Formula; Symmetry; Case; Theory; Net magnetic moment [μB/atom]; measured
MnGaGe; P4/nmm; -2.4% uniaxial strain along [100]; r2SCAN meta-GGA; 0.98; unstrained MnGaGe (P4/nmm): net moment = 0.553 μB/atom (at 4.2 K, from the saturation magnetisation)